DFT results

Calculations on CuPt-ordered InGaP2 in R3m with revPBE+D3(BJ) (remark: without LO-TO splitting) yield a highest-frequency Γ mode without LO–TO splitting of 364 1/cm. When InGaP2 (alloy, F-43m) is measured, the highest zone-centre phonon is 372 cm⁻¹ (infrared transmission).